* PdAg (P-6m2): PET-MAD-S 1.6 (machine-learned potential) volume 16.1 Å³ per atom
* AlB4P3As2 (R3m), Sb substituting for P (site 1 of 3), 1 in 12: RS-DDH calculated widest gap near the Fermi level 1.077 eV, calculated gap between filled and empty levels 1.077 eV
* Ti3Nb13 (Amm2), Hf substituting for Nb (site 2 of 7), 3.85% Hf: optB86b-vdW density of states within about 0.4 eV of the Fermi level 1.496 states/eV per atom
* TaNb3Ni4Pt4 (Pmm2): GGA-PBEsol density of states within about 0.4 eV of the Fermi level 0.674 states/eV per atom, energy of mixing from NbNiPt and TaNiPt in the Pmmn structure 0.966 meV/atom
* tetragonal Hf5Cu3 (P4/mmm, No. 123), neutral Cu_Hf (8-fold site), 32-atom cell: r2SCAN+SOC density of states within about 0.4 eV of the Fermi level 0.681 states/eV per atom
* cubic ScPtAgIn(110) surface (F-43m, No. 216), 4.7 Å film: GGA-PBEsol work function 4.13 eV
* monoclinic RuNiGeSi(100) surface (P2_1, No. 4), 4.6 Å film: r²SCAN work function 4.44 eV
* Lu2Si2O7 (C2/m), Hf substituting for Lu, 1 in 6: r2SCAN+D3(BJ) calculated widest gap near the Fermi level 4.650 eV, calculated gap between filled and empty levels 0.340 eV; vs experiment: undoped Lu2Si2O7 (C2/m): optical gap 7.15 eV (10 K, exciton peak in synchrotron VUV luminescence excitation)
* Nb2Mn3Ge (R-3m): PET-OMat-S (machine-learned potential) elastic constant C44 82.64 GPa, Poisson's ratio (Hill average) 0.271
* cubic Nb3Sn, Mg_Sn, 1 in 8: vdW-DF3-opt2 density of states within about 0.4 eV of the Fermi level 1.178 states/eV per atom
* cubic Fr2NbBr6 (Fm-3m, No. 225): GGA-PBEsol lowest optical phonon at the zone centre (negative if imaginary) 35.91 cm⁻¹
* full-Heusler MnCo2Al(110) surface, 8.0 Å film: SevenNet-l3i5 (machine-learned potential) surface energy 2.00 J/m²
* triclinic NaLiMnS2 (P1, No. 1), neutral Li_Na, 30-atom cell: PBEsol+DMFT largest lasting moment of a d shell in the paramagnet 4.758 μB, largest instantaneous moment of a d shell 4.783 μB
* orthorhombic TaCuZn2 (Cmmm, No. 65): BEEF-vdW density of states within about 0.4 eV of the Fermi level 0.390 states/eV per atom
* TiFe3Al2 (P4/mmm): OFR2 density of states within about 0.2 eV of the Fermi level 0.784 states/eV per atom, spin polarisation near the Fermi level -56.25 %, largest spin moment on one atom 1.154 μB
* ThCuPO (P4/nmm): r²SCAN lattice constant a 3.893 Å, lattice constant c 8.303 Å, density 9.042 g/cm³, mean distance to the nearest neighbour 2.391 Å, shortest distance between two atoms 2.388 Å; vs experiment: a = 3.894 Å
* orthorhombic HfCoSi3(100) surface (Cmmm, No. 65), 5.7 Å film: GGA-PBEsol surface energy 2.08 J/m²
* ε-FeSi-type NiSi, vanadium-for-nickel substitution, 1 in 16: r2SCAN+rVV10 substitution energy -0.74 eV
* TaNbN2 (P321): HISS density of states within about 0.4 eV of the Fermi level 0.075 states/eV per atom
* trigonal HfTaSSe3 (P3m1, No. 156), neutral Vac_S, 24-atom cell: LDA density of states within about 0.4 eV of the Fermi level 0.344 states/eV per atom
* tetragonal NiNbGe2 (P4/nmm, No. 129), neutral Nb_i, 32-atom cell: r²SCAN density of states within about 0.4 eV of the Fermi level 0.490 states/eV per atom, spin polarisation near the Fermi level -14.31 %, largest spin moment on one atom 0.229 μB
* orthorhombic Ag4CuIn (Amm2, No. 38): HSE06 density of states within about 0.2 eV of the Fermi level 0.236 states/eV per atom
* cubic Rb2NaRuF6 (Fm-3m, No. 225): LDA density of states within about 0.4 eV of the Fermi level 0.484 states/eV per atom, spin polarisation near the Fermi level -71.37 %, largest spin moment on one atom 0.772 μB
* monoclinic Ge3Si5C6 (Cm, No. 8): TPSS density of states within about 0.4 eV of the Fermi level 0.116 states/eV per atom
* Nb2Ni7 (C2/m), (001) surface, 5.9 Å film: HSE06 (remark: doubtful) density of states within about 0.2 eV of the Fermi level 0.522 states/eV per atom
* tetragonal EuAgSeF(100) surface (P4/nmm, No. 129), 10.2 Å film: HISS (remark: doubtful) calculated band gap 1.40 eV; vs experiment: bulk EuAgSeF (P4/nmm): band gap 2.11 eV (powder, diffuse reflectance spectroscopy)
* trigonal SrAl2Ge2O8 (P-3, No. 147), Ga_Ge, 25% Ga: r²SCAN net spin moment of the cell 1 μB, largest spin moment on one atom 0.370 μB
* β-MoSi2, Ti_Si, 1 in 18: PET-OMAD-S (machine-learned potential) substitution energy 0.39 eV
* rhombohedral Sc4Pd2AuIn (R-3m, No. 166), Co_Pd, 1 in 8: HSE06 density of states within about 0.4 eV of the Fermi level 0.495 states/eV per atom, spin polarisation near the Fermi level 1.93 %, largest spin moment on one atom 1.974 μB
* tetragonal Ti3Cu2(110) surface (I4/mmm, No. 139), 8.7 Å film: GGA-PBEsol work function 4.29 eV
* hexagonal Ag2In (P-6m2, No. 187), neutral Vac_In (site 3 of 3), 48-atom cell, Ag-rich: GGA-PBEsol formation energy 0.56 eV
* monoclinic FePd2Ni6(010) surface (C2/m, No. 12), 3.6 Å film: r²SCAN calculated band gap 0.00 eV